Task: estimate the r2SCAN shifted to the HSE06 gap result for Ba4Pd2PtO10 (space group P21/c, monoclinic).
Answer: n(589 nm) for E ⊥ bc 2.55, refractive index at 589 nm for light polarized along c 2.65 and real part of the refractive index for E ∥ b at 589 nm 2.75

Q: What does r2SCAN shifted to the HSE06 gap+SOC give for PbGa2I6 (space group R3, rhombohedral)?
A: The n(E ⊥ c) at 589 nm is 2.57 and the refractive index at 589 nm for light polarized along c is 2.58.

Experiment gives CaF2 (Fm-3m) a refractive index of 1.434 (at 589 nm). Experiment gives CaF2 (fluorite, Fm-3m) a refractive index of 1.431 (at 760.8 nm, 293 K).
Task: estimate the r2SCAN shifted to the HSE06 gap result for CaF2 (space group P42/mnm, tetragonal).
Answer: n(E ⊥ c) at 589 nm 1.41 and refractive index at 589 nm for light polarized along c 1.43

Task: estimate the r2SCAN+rVV10 shifted to the HSE06 gap result for Rb2SmAcSe4 (space group P2/m, monoclinic).
Answer: index of refraction at 589 nm for light polarized perpendicular to the ab-plane 2.25, real part of the refractive index for E ∥ b at 589 nm 2.40 and index of refraction along a at a wavelength of 589 nm 2.40

Q: What does r2SCAN shifted to the HSE06 gap give for Na2ZrGeS5 (space group Cmc21, orthorhombic)?
A: The index of refraction along a at a wavelength of 589 nm is 2.59, the real part of the refractive index for E ∥ b at 589 nm is 2.52 and the refractive index at 589 nm for light polarized along c is 2.45.

Q: What does r2SCAN+rVV10 shifted to the HSE06 gap give for Sr3Pa2MgP6 (space group C2/m, monoclinic)?
A: The n (λ = 589 nm, E nearly ⊥ ab) is 3.77, the real part of the refractive index for E ∥ b at 589 nm is 4.25 and the refractive index at 589 nm for light polarized at 6° to a is 4.25.

Task: estimate the r2SCAN+rVV10 shifted to the HSE06 gap result for LiInSn2Br6 (space group R3, rhombohedral).
Answer: n(E ⊥ c) at 589 nm 2.46 and refractive index at 589 nm for light polarized along c 2.52

Task: estimate the r2SCAN+rVV10 shifted to the HSE06 gap result for CsAgIn2Cl8 (space group R-3).
Answer: n(E ⊥ c) at 589 nm 1.81 and refractive index at 589 nm for light polarized along c 1.79

Q: What does r2SCAN+U shifted to the HSE06 gap give for KGaUBr6 (space group P-31c, trigonal)?
A: The n(E ⊥ c) at 589 nm is 1.92 and the refractive index at 589 nm for light polarized along c is 1.83.

Q: What does r2SCAN+rVV10 shifted to the HSE06 gap give for CsK2TlI4 (space group P2/m, monoclinic)?
A: The index of refraction at 589 nm approximately perpendicular to the bc-plane is 1.91, the real part of the refractive index for E ∥ b at 589 nm is 1.92 and the refractive index at 589 nm at 9° to the c axis is 1.94.

Task: estimate the r2SCAN+U shifted to the HSE06 gap result for HfV3O9 (space group Cc).
Answer: refractive index at 589 nm for light polarized at 3° to a 2.21, real part of the refractive index for E ∥ b at 589 nm 2.51 and n (λ = 589 nm, E nearly ⊥ ab) 2.74

Task: estimate the r2SCAN shifted to the HSE06 gap result for Sr2CaNpN4 (space group Fmm2, orthorhombic).
Answer: index of refraction along a at a wavelength of 589 nm 2.82, real part of the refractive index for E ∥ b at 589 nm 2.63 and refractive index at 589 nm for light polarized along c 2.82

Task: estimate the r2SCAN+U+rVV10 shifted to the HSE06 gap result for Fe2SbCl8 (space group C2/m).
Answer: refractive index at 589 nm for light polarized at 37° to a 1.68, real part of the refractive index for E ∥ b at 589 nm 1.99 and refractive index at 589 nm at 42° to the c axis 2.18

Task: estimate the r2SCAN+rVV10 shifted to the HSE06 gap result for C26H46Si2 (space group P-1, triclinic).
Answer: refractive index at 589 nm for light polarized at 27° to a 1.60, n(589 nm) at 24° from the b axis 1.61 and refractive index at 589 nm at 37° to the c axis 1.74

Q: What does r2SCAN+rVV10 shifted to the HSE06 gap give for Tl3Ca2Cl7 (space group Cmmm, orthorhombic)?
A: The index of refraction along a at a wavelength of 589 nm is 1.92, the real part of the refractive index for E ∥ b at 589 nm is 1.92 and the refractive index at 589 nm for light polarized along c is 1.95.

Q: What does r2SCAN+U shifted to the HSE06 gap give for U2(C2O4)F6·2H2O (space group C2/c, monoclinic)?
A: The refractive index at 589 nm at 26° to the c axis is 1.59, the real part of the refractive index for E ∥ b at 589 nm is 1.65 and the refractive index at 589 nm for light polarized at 33° to a is 1.77.